{"formula": "monoclinic Pd3Co5", "sg": "Pm, monoclinic", "case": "-1% biaxial strain parallel to (100)", "xc": "MEAM (force field)", "cell volume per atom [Å^3/atom]": 12.5}
{"formula": "Bi4Ge", "sg": "I4/mmm", "xc": "DFT (PBE)", "cell volume per atom [Å^3/atom]": 29.6}
{"formula": "rhombohedral GaInPAs", "sg": "R3m, rhombohedral", "case": "+1.5% biaxial strain parallel to (0001)", "xc": "DFT-LDA", "cell volume per atom [Å^3/atom]": 24.3}
{"formula": "tetragonal ZnMg3O4", "sg": "I4/mmm, tetragonal", "xc": "DFT (PBE)", "cell volume per atom [Å^3/atom]": 9.7}
{"formula": "trigonal ZnCd5Te6", "sg": "P3m1, trigonal", "xc": "PET-OMAD-S (machine-learned potential)", "cell volume per atom [Å^3/atom]": 33.2}
{"formula": "TiTaSiGe", "sg": "Pmm2", "case": "+1.6% biaxial strain in the (010) plane", "xc": "DFT (PBEsol)", "cell volume per atom [Å^3/atom]": 15.8}
{"formula": "half-Heusler TiPtSn", "sg": "F-43m", "case": "-1.5% biaxial strain in the (001) plane", "xc": "r2SCAN meta-GGA", "cell volume per atom [Å^3/atom]": 19.5, "lab value": "unstrained TiPtSn (F-43m): volume = 19.48 Å³/atom (diffraction)"}
{"formula": "cubic Sn3ScSi4", "sg": "Pm-3m, cubic", "case": "-1.5% biaxial strain parallel to (001)", "xc": "PET-OMat-S (machine-learned potential)", "cell volume per atom [Å^3/atom]": 21.7}
{"formula": "rhombohedral Ni3MnAg4O8", "sg": "R-3m, rhombohedral", "xc": "PBE+U", "cell volume per atom [Å^3/atom]": 11.2}
{"formula": "orthorhombic Ru2ReYSi2", "sg": "Cmmm, orthorhombic", "xc": "optB88-vdW", "cell volume per atom [Å^3/atom]": 16.6}
{"formula": "ScLa2InO6", "sg": "R3", "xc": "DFT-LDA", "cell volume per atom [Å^3/atom]": 13.4}
{"formula": "Fe2PdMn", "sg": "P3m1", "xc": "DFT (PBEsol)", "remark": "not the ground state; doubtful", "cell volume per atom [Å^3/atom]": 11.6}
{"formula": "cubic SnNi4Lu", "sg": "F-43m, cubic", "case": "+1.5% biaxial strain parallel to (001)", "xc": "DFT (PBE)", "cell volume per atom [Å^3/atom]": 14.5, "lab value": "unstrained SnNi4Lu (F-43m): volume = 14.18 Å³/atom (diffraction)"}
{"formula": "rhombohedral Sc5N3P2", "sg": "R-3m, rhombohedral", "xc": "DFT-LDA", "cell volume per atom [Å^3/atom]": 13.2}
{"formula": "21R-SiC", "case": "under uniaxial strain of -1% in the [1-100] direction", "xc": "MACE-MPA-0 (machine-learned potential)", "cell volume per atom [Å^3/atom]": 10.5, "lab value": "unstrained SiC (P3m1): volume = 10.34 Å³/atom (diffraction)"}
{"formula": "orthorhombic Ga2In4YLu", "sg": "Pmm2, orthorhombic", "case": "+2% biaxial strain parallel to (001)", "xc": "vdW-DF-C09", "cell volume per atom [Å^3/atom]": 22.6}
{"formula": "tetragonal YOCl", "sg": "P4/nmm", "xc": "r2SCAN meta-GGA", "cell volume per atom [Å^3/atom]": 16.9, "lab value": "volume = 16.75 Å³/atom (diffraction)"}
{"formula": "Al3Ga3N4P2", "sg": "Amm2", "xc": "PBE+D3(BJ)", "cell volume per atom [Å^3/atom]": 14.0}
{"formula": "rhombohedral Ru3NbO8", "sg": "R-3, rhombohedral", "case": "under uniaxial strain of -3.6% in the [1-100] direction", "xc": "DFT (PBE)", "cell volume per atom [Å^3/atom]": 9.9}
{"formula": "SnSi3C2Ge2", "sg": "Cm", "case": "-1% uniaxial strain along [100]", "xc": "DFT (PBE)", "cell volume per atom [Å^3/atom]": 17.0}
{"formula": "ZrTiO4", "sg": "P21", "case": "-3% uniaxial strain along [010]", "xc": "DFT-LDA", "cell volume per atom [Å^3/atom]": 10.3}
{"formula": "WMo", "sg": "Imma", "case": "-2.4% uniaxial strain along [010]", "xc": "PET-MAD-S 1.6 (machine-learned potential)", "cell volume per atom [Å^3/atom]": 15.7}
{"formula": "trigonal MoRuN2", "sg": "P-3m1, trigonal", "xc": "DFT (PBEsol)", "cell volume per atom [Å^3/atom]": 9.7}
{"formula": "orthorhombic Al8Cu3Pt2Co3", "sg": "Pmm2, orthorhombic", "xc": "DFT (PBEsol)", "cell volume per atom [Å^3/atom]": 12.6}